Benchmark for CsZnPO4 (Pnma)

### Volume
| source | value | notes |
|---|---|---|
| r2SCAN | 16.89 Å³/atom | calculated |
| r2SCAN+rVV10 | 16.31 Å³/atom | calculated |
| expt. | 16.92 Å³/atom | diffraction |